DFT results

wurtzite SiC, -0.75% equibiaxial strain in (10$\bar{1}$0) by PET-OMat-S+D3(BJ) (machine-learned potential) => V/N 10.1 Å³/atom [measured: unstrained SiC (P63mc): volume = 10.34 Å³/atom (diffraction)]
Cu3Au-type Cu$_{3}$Pd by GGA-PBE => V/N 12.9 Å³/atom [measured: volume = 12.56 Å³/atom (diffraction)]
B2 CuPd (Pm$\bar{3}$m, #221), uniaxial strain ∥ [110]: -2% by MEAM (force field) => V/N 12.7 Å³/atom [measured: unstrained CuPd (Pm-3m): volume = 13.34 Å³/atom (diffraction)]
Al$_{2}$GaN$_{3}$ (I4/mmm, #139), -1.5% equibiaxial strain in (100) by GGA-PBE => V/N 8.8 Å³/atom
cubic perovskite TaKO$_{3}$, -0.75% equibiaxial strain in (001) by GGA-PBEsol => V/N 12.5 Å³/atom [measured: unstrained TaKO3 (Pm-3m): volume = 12.69 Å³/atom (298 K, diffraction)]
SnF4 (I4/mmm) by MACE-MPA-0+D3(BJ) (machine-learned potential) => V/N 14.0 Å³/atom [measured: volume = 13.01 Å³/atom (diffraction)]
AlCuCoNb (P4mm, #99) by GGA-PBE => V/N 13.5 Å³/atom
fcc Tc by r²SCAN => V/N 14.2 Å³/atom [measured: Tc (P63/mmc): volume = 14.30 Å³/atom (diffraction)]
NiB (Cmcm), -2.4% biaxial strain in the (100) plane by AM05 => V/N 7.7 Å³/atom [measured: unstrained NiB (Cmcm): volume = 8.02 Å³/atom (diffraction)]
TiTaC$_{2}$ (P4/mmm, #123) by GGA-PBEsol => V/N 10.5 Å³/atom
MgCdSe2 (R3m) by GGA-PBE => V/N 28.3 Å³/atom
GaAs, at 1.5 GPa by GGA-PBEsol => V/N 22.2 Å³/atom [measured: GaAs (F-43m) at ambient pressure: volume = 22.59 Å³/atom (diffraction)]
GaN, -1.5% equibiaxial strain in (0001) by CHGNet 0.3.0+D3(BJ) (machine-learned potential) => V/N 11.3 Å³/atom [measured: unstrained GaN (P63mc): volume = 11.52 Å³/atom (diffraction)]
ordered Ga$_{0.5}$Al$_{0.5}$P (P3m1, #156), at 4 GPa by GFN1-xTB (tight binding) => V/N 20.8 Å³/atom
YNi2 (Fd-3m) by r²SCAN => V/N 15.0 Å³/atom [measured: volume = 15.04 Å³/atom (diffraction)]
HgNa$_{2}$O$_{2}$ (I4/mmm, #139) by GGA-PBE => V/N 16.2 Å³/atom [measured: volume = 15.58 Å³/atom (diffraction)]